Computed values

Compound	Symmetry	Case	Theory	Remark	Result	expt.
O7SrTi2Zr	C2	-	r2SCAN-L	-	calculated lowest direct band-gap energy E_dir 4.018 eV	-
Cl6InTl	C2	-	PBEsol+D3(BJ)	doubtful	harmonic mean of the directional hole effective masses 2.968 m_0	-
Hf4Ni3	P6/mmm	-	DFT (r2SCAN)	-	E_form -0.24 eV atom⁻¹	-
Ag2CdSiTe4	I-4	-	hybrid DFT (HSE06)	-	calculated lowest direct band-gap energy E_dir 1.487 eV	-
Al3InN2P2	Cmm2	constrained to the InAl3N2As2 lattice	DFT (LDA)	-	near-Fermi-level density of states (DOS, window half-width ≈ 0.2 eV) 0.212 states/eV per atom	-
NaCl-type lanthanum monophosphide	-	-	DFT (PBEsol)	-	near-Fermi-level density of states (DOS, window half-width ≈ 0.2 eV) 0.129 states/eV per atom	-
nevskite (bismuth monoselenide)	P-3m1	uniaxial strain ε = +1.5% along [1-100]	r2SCAN+D3(BJ)	-	a-axis length 4.255 angstrom; c 23.25 angstrom; calculated density 7.950 g/cm^3; average nearest-neighbor distance 2.922 angstrom; smallest first-neighbour distance of selenium 2.856 angstrom; longest Se bond length in the first coordination shell 3.100 angstrom	unstrained BiSe (P-3m1): a = 5.99 Å (298 K), density 7.98 g/cm³
Ga3In3PSb5	Pmm2	biaxially strained by -1.2% in the (001) plane	N12-SX	-	calculated VBM–CBM gap 0.00 eV	-
CrMo2N4Nb	P3m1	P3m1 atomic arrangement with 14% mixed pairs	DFT (LDA)	doubtful: it includes the strain energy of another functional's geometry	E_form -0.97 eV atom⁻¹	-
LuScSi	I4/mmm	-	PET-OMat-S (machine-learned potential)	-	E_form -0.62 eV atom⁻¹	-
Mg3PbSeTe3	Pmm2	-	PBEsol+D3(BJ)	doubtful: it includes the strain energy of another functional's geometry	E_form -0.60 eV atom⁻¹	-
HfO4Ta	C2/m	-	DFT (r2SCAN)	-	average distance from the Ta site to the atoms in its nearest-neighbour shell 1.934 angstrom	-
PuZn2	P6/mmm	-	hybrid DFT (HSE06)	-	magnetization M 1.90 Bohr magnetons per atom	-
NbOs6W	P-3m1	-	PET-OMat-S (machine-learned potential)	-	volume per atom 15.0 Å3/atom	-
Hf2Pt2S3Se5	P3m1	uniaxial strain ε = +2% along [1-100]	PET-MAD-S 1.6+D3(BJ) (machine-learned potential)	-	volume per atom 22.3 Å3/atom	-
W2FeB2	P4/mbm	+1% uniaxial strain along [001]	TPSS	-	near-Fermi-level density of states (DOS, window half-width ≈ 0.2 eV) 0.452 states/eV per atom; near-EF spin polarization -35.31 %; maximum local spin moment 1.608 μB; elastic strain energy 1.165 meV per atom; tension-positive uniaxial stress 3.464 GPa	-
AgAlS2 (silver thioaluminate)	Pna21	uniaxial strain ε = +1.5% along [001]	HSE12s	-	calculated VBM–CBM gap 3.42 eV	unstrained AgAlS2 (I-42d): band gap 3.13 eV (single crystal, room-temperature gap)
willemite-II trisilicon tetranitride	I-43d	biaxially strained by +0.5% in the (001) plane	PBE0@PBE	-	calculated lowest direct band-gap energy E_dir 6.409 eV	unstrained Si3N4 (γ, spinel, Fd-3m): band gap 5.05 eV (direct)
DyPtPb	F-43m	-	MS-B86bl	not the ground state	near-Fermi-level density of states (DOS, window half-width ≈ 0.2 eV) 3.168 states/eV per atom; average Fermi velocity 1.060 10⁵ m/s; near-EF spin polarization -69.34 %; maximum local spin moment 4.680 μB	-
Al2RuTi	F-43m	biaxially strained by +2.25% in the (111) plane	ωB97X	-	calculated VBM–CBM gap 4.26 eV	-
MnPt7	Cmmm	+1.5% biaxial strain in the (001) plane	mBEEF	-	near-Fermi-level density of states (DOS, window half-width ≈ 0.2 eV) 1.014 states/eV per atom; near-EF spin polarization 12.24 %; maximum local spin moment 4.106 μB	-
GeBiSbTe4	-	sheet, +2.4% biaxial strain in its plane	DFT (PBEsol)	doubtful	ionisation energy 5.32 eV	-
GdAu2Mg	Fm-3m	-	hybrid DFT (HSE06)	-	calculated VBM–CBM gap 0.00 eV	-
Al3Ir2Mn	P4/mmm	biaxially strained by -1.2% in the (110) plane	MACE-MPA-0 (machine-learned potential)	-	volume per atom 13.0 Å3/atom	-
GeNiO3	R-3	-	DFT (r2SCAN)	-	E_form -1.61 eV atom⁻¹	-
HfSe6Zr2	P-31c	(0001) in-plane biaxial strain of +2%, no out-of-plane cell relaxation	r2SCAN+D3(BJ)	-	me* 0.61 m_0	-
SnSe	I4/mmm	on the lattice of PbSe	HSE12	-	calculated VBM–CBM gap 0.82 eV	unstrained SnSe (Pnma): band gap 0.88 eV (polycrystal, 95% dense, UV-Vis-NIR reflectance)
KLaO6Zr2	Amm2	-	BLYP	doubtful: it includes the strain energy of another functional's geometry	E_form -3.37 eV atom⁻¹	-
RuCo3Ni2	Amm2	-	DFT (PBEsol)	-	volume per atom 10.9 Å3/atom	-
Cu2MnGeS4	I-42m	+1% biaxial strain in the (001) plane	hybrid DFT (HSE06)	-	maximum local spin moment 4.454 μB	unstrained Cu2MnGeS4 (Pmn21): ordered moment 4.3 μB (for Mn, neutron diffraction)
PdSi	Pm-3m	-	HISS	-	calculated VBM–CBM gap 0.00 eV	PdSi (B31, Pnma): band gap 0 eV (a metal, no gap)
Ba2CaN2	I4/mmm	-	PET-OMAD-S (machine-learned potential)	-	min. optical phonon freq. at Γ (imag. as negative) -104.8 cm⁻¹	-